Ca<sub>2</sub>VSbO<sub>6</sub> in P2<sub>1</sub>, spin-restricted by r2SCAN meta-GGA -> formation energy from the elements -2.72 eV per atom
CsAlAs2S5 in C2221 by r2SCAN+rVV10 -> formation energy from the elements -0.76 eV per atom
SbPO<sub>4</sub> in P2<sub>1</sub>/m by HSE06 hybrid DFT -> formation energy from the elements -1.94 eV per atom
copper iron fluoride (Cu<sub>3</sub>FeF<sub>6</sub>) in R-3 by r2SCAN+U -> formation energy from the elements -1.71 eV per atom
γ-CsPbI<sub>3</sub> by r2SCAN meta-GGA -> formation energy from the elements -1.19 eV per atom; vs experiment: formation enthalpy -538.9 kJ/mol (solution calorimetry in DMSO)
potassium platinum arsenide (K<sub>2</sub>PtAs<sub>2</sub>) in Cmmm by r2SCAN+rVV10 -> formation energy from the elements -0.53 eV per atom
HgSO<sub>4</sub> in Pmn2<sub>1</sub> by r2SCANh -> formation energy from the elements -1.15 eV per atom; vs experiment: formation enthalpy -704 kJ/mol, or -1.22 eV/atom (orthorhombic)
Nd<sub>3</sub>CNCl<sub>2</sub> in R3m by r2SCAN+rVV10 -> formation energy from the elements -1.66 eV per atom
Li3FeO4 in Pmn21 by r2SCAN+U -> formation energy from the elements -1.69 eV per atom
Ca2Zr3Ni5Sb5 in Imm2 by DFT (PBE) -> formation energy from the elements -0.72 eV per atom
Ba<sub>4</sub>AsF<sub>11</sub> in I4 by HSE06 hybrid DFT -> formation energy from the elements -3.52 eV per atom
AsI<sub>3</sub> in R-3 by HSE06+D3 -> formation energy from the elements -0.18 eV per atom; vs experiment: formation enthalpy -58.2 kJ/mol (D0_5, trigonal, 298 K)
KB2PO6 in P21 by r2SCAN meta-GGA -> formation energy from the elements -2.47 eV per atom
lithium rhenium oxide (LiReO<sub>4</sub>) in Cmcm by optB86b-vdW -> formation energy from the elements -1.97 eV per atom; vs experiment: LiReO4 (phase not stated): formation enthalpy -1060.4 kJ/mol (298.15 K)
K2NiAs2 in Cmcm by r2SCAN meta-GGA -> formation energy from the elements -0.53 eV per atom
lithium chromium hydride (LiCrH<sub>2</sub>) in C2/m by r2SCAN meta-GGA -> formation energy from the elements -0.15 eV per atom
TbLuCF2 in P3m1 by r2SCAN meta-GGA -> formation energy from the elements -2.69 eV per atom
tungsten cobalt silicide (W<sub>2</sub>Co<sub>3</sub>Si) in Cmcm by r2SCAN meta-GGA -> formation energy from the elements -0.18 eV per atom
SmHg<sub>3</sub> intermetallic in Pm-3m by r2SCAN meta-GGA -> formation energy from the elements -0.41 eV per atom
CeNi<sub>2</sub>Pt<sub>3</sub> intermetallic in P6/mmm by DFT (PBE) -> formation energy from the elements -0.63 eV per atom
Cs<sub>2</sub>Zn<sub>3</sub>TeS<sub>3</sub> in Cc by r2SCAN+rVV10 -> formation energy from the elements -1.08 eV per atom
LiSi<sub>2</sub>BO<sub>6</sub> in I-4 by r2SCAN meta-GGA -> formation energy from the elements -2.78 eV per atom
Na6MgSeS3 in Pmn21 by r2SCAN meta-GGA -> formation energy from the elements -1.33 eV per atom
CsGaS<sub>2</sub>-mC16 in C2/c by DFT (PBE) -> formation energy from the elements -1.07 eV per atom